In experiments on CoF2 (P42/mnm), the density is 4.46 g/cm³ (tetragonal) and a = 4.71, c = 3.169 Å (tetragonal). PBE gives rutile-type CoF₂ a theoretical density of 4.485 g/cc, an average nearest-neighbor distance of 2.027 Å, a lattice constant a of 4.729 Å, a c-axis length of 3.209 Å and a ⟨d_NN⟩ (Co site, 6-fold coordination) of 2.060 Å.
PBEsol predicts that Ag₂BaO₂ (I4₁/amd) has a mean atomic volume of 18.0 Å³/atom.
As measured, AlAs (F-43m) has a density of 3.729 g/cm³ (300 K). PBEsol gives AlAs (P6₃/mmc) a theoretical density of 3.865 g/cc, an average nearest-neighbor distance of 2.446 Å, a lattice constant a of 4.237 Å, a c-axis length of 5.634 Å and a ⟨d_NN⟩ (As site, 5-fold coordination) of 2.594 Å.
r2SCAN predicts that ordered Hf₀.₅Ti₀.₅NbC₂ (C2/m) (-1% biaxial strain in the (100) plane) has a d_max from Ti to its first coordination shell of 2.215 Å and a lattice strain perpendicular to the (100) planes of 0.602 %.
HSE06@PBE gives GeSi₂N₄ (Pm) (-3% uniaxial strain along [001], other dimensions held) a calculated band gap E_g of 5.22 eV.
r2SCAN predicts that hcp Re (P6₃/mmc) has a lowest zone-centre optic mode frequency (negative when imaginary) of 23.11 cm-1.
PBEsol gives AlCu₄Co₃ (P3m1) a heat of formation of 0.08 eV atom⁻¹.
GLLB-SC predicts that ordered W₀.₅Mo₀.₅SSe (P3m1) (-3.6% biaxial strain in the (0001) plane) has a m_h* (harmonic average over directions) of 0.858 mₑ.
MS2 gives scheelite RbO₄I a calculated band gap E_g of 3.27 eV.
PBE+U gives ordered Sr₀.₅Ca₀.₅NiO₂ (Pmmm) a mean atomic volume of 13.1 Å³/atom.
PBEsol gives CoAlO3 (R-3) an electron effective mass of 1.70 mₑ.
MACE-MPA-0 (machine-learned potential) predicts that PbGe₇ (I4̄2m) has a polycrystalline shear modulus in the Voigt-Reuss-Hill approximation of 28.42 GPa, a VRH Young's modulus of 73.21 GPa, an elastic stiffness c11 of 82.59 GPa, an elastic stiffness c12 of 44.26 GPa, an elastic stiffness c13 of 45.32 GPa and an elastic stiffness c33 of 83.10 GPa.
PBE gives MnFe4B2P (I4/mcm) a heat of formation of -0.41 eV atom⁻¹.
HSE06@PBE gives ordered Na₀.₇₅Li₀.₂₅I (P4̄3m) a calculated band gap E_g of 4.80 eV.
PBE gives ordered Si₀.₅Ge₀.₅ (R3̄m) a lattice constant a of 3.971 Å, a c-axis length of 19.42 Å, a theoretical density of 3.784 g/cc, an average nearest-neighbor distance of 2.397 Å, a shortest center-to-vertex distance in the Ge coordination polyhedron of 2.431 Å and a d_max from Ge to its first coordination shell of 2.495 Å.
PET-OMAD-S (machine-learned potential) gives ordered Si₃.₅Ge₀.₅C₃ (Cm) (at 4 GPa) a mean atomic volume of 11.6 Å³/atom.
r2SCAN predicts that Hf3ZrO8 (P1) (+4.5% shear strain between [010] and [001]) has an average nearest-neighbor distance of 2.067 Å, a shortest center-to-vertex distance in the O coordination polyhedron of 2.023 Å and a d_max from O to its first coordination shell of 2.325 Å.
HSE06 gives Te₃O₄ (Pmmm) a calculated band gap E_g of 0.32 eV.
EAM (force field) predicts that Pt₃Fe₂ (R3̄m) (-0.5% biaxial strain in the (0001) plane) has an E(ε) − E(0) of 0.751 meV atom⁻¹ and a direction-averaged in-plane stress σ_ip (positive for tension) of -1.760 GPa.
PBE gives MnBaSO₂ (P4/mmm) (on the lattice of SrMnSO2) (remark: doubtful: the average over energy may be far from the value at the Fermi level itself, and can even change the other way) a N(E) within ~0.4 eV of E_F of 0.342 states/eV per atom.
PBE predicts that ScCuO₂ (P4/mmm) has a theoretical density of 5.465 g/cc, an average nearest-neighbor distance of 2.051 Å, a lattice constant a of 3.868 Å, a c-axis length of 2.854 Å and a ⟨d_NN⟩ (Sc site, 4-fold coordination) of 2.403 Å.
In the lab, GaSb (F-43m) shows a shear modulus of 34.2 GPa (isotropic average of measured elastic constants), a Young's modulus of 76 GPa (cubic, 298 K), a C11 of 88.39 GPa (single crystal, 298 K), a C12 of 40.4 GPa (cubic, 298 K) and a C44 of 43.2 GPa (ZnS type, single crystal, adiabatic). r2SCAN gives zinc-blende GaSb (F4̄3m) a polycrystalline shear modulus in the Voigt-Reuss-Hill approximation of 31.86 GPa, a VRH Young's modulus of 79.32 GPa, an elastic stiffness c11 of 83.13 GPa, an elastic stiffness c12 of 36.22 GPa and an elastic stiffness c44 of 39.10 GPa.
PBE+D3 predicts that SbAlPAs (P3m1) has a calculated band gap E_g of 0.00 eV.
PW91 predicts that Ni₂Fe₃ (C2/m) (-2.25% uniaxial strain along [001]) has a calculated band gap E_g of 0.00 eV.